compound, symmetry, case, method, remark, result, lab value
rhombohedral FeCuC2O6, R-3, -, PBE0, -, calculated VBM–CBM gap 1.3 eV, -
alpha-Si3N4, P31c, -, PBEsol, -, directionally averaged hole effective mass (harmonic mean) 1.391 m_0, -
alpha-Al2O3, -, -2.4% (0001) biaxial strain, PBE, -, strain perpendicular to the (0001) plane 1.167 %, -
monoclinic NiPdPt2Ge4, Pm, -, PET-OMat-S (machine-learned potential), -, bulk modulus K 131 GPa, -
triclinic Cr4Sr3BaO12, P1, -, r²SCAN, -, largest on-site spin moment 2.000 μB, -
monoclinic NiPtFe2, P2/m, uniaxial [010] strain of +3%, PBEsol, -, "near-Fermi-level density of states (DOS, window half-width ≈ 0.2 eV) 0.976 states/eV per atom; spin polarization near EF -62.68 %; largest on-site spin moment 2.819 μB", -
SrNi2As2, P4/nmm, -, optB88-vdW, -, mean atomic volume 18 Å3/atom, -
GeGa4Te7, P-3m1, -, LDA, -, mean atomic volume 26 Å3/atom, -
trigonal PbCa2Cl6, P-3m1, -, HSE06, -, calculated VBM–CBM gap 5.1 eV, -
trigonal Pb2Ag5O6, P-31m, uniaxial [0001] strain of -1.2%, vdW-DF-C09, -, calculated VBM–CBM gap 0.0 eV, "unstrained Pb2Ag5O6 (P-31m): band gap = 0 eV (a metal, no gap)"
rhombohedral PdCo3Si4, R3, -, LDA, -, formation energy -0.6 eV/atom, -
tetragonal Bi2Sr4O, I4/mmm, -, r²SCAN, -, mean atomic volume 32 Å3/atom, -
CeRuPO, P4/nmm, at 20 GPa, r2SCAN+rVV10, -, magnetic moment 0.1 μB per atom, "CeRuPO (tetragonal ZrCuSiAs type, P4/nmm) at ambient pressure: saturation moment per atom = 0.3 μB (single crystal, in a saturating field, in the basal plane, magnetization)"
NiAs-type CrAs, P63/mmc, -, LDA (VWN), -, "near-Fermi-level density of states (DOS, window half-width ≈ 0.2 eV) 0.714 states/eV per atom; average band velocity magnitude at EF 3.117 10⁵ m/s; spin polarization near EF 18.60 %; largest on-site spin moment 2.040 μB", "CrAs (Pnma): ordered moment = 1.7 μB (for Cr, by neutron diffraction)"
monoclinic Ga3Al3As3Bi2Sb, Cm, -, PBE+D3(BJ), doubtful: it includes the strain energy of another functional's geometry, formation energy -0.1 eV/atom, -
tetragonal Al2NiCo, P4/mmm, -1.2% (100) biaxial strain, LDA, -, lowest zone-centre optic mode frequency (negative when imaginary) 195.4 cm-1, -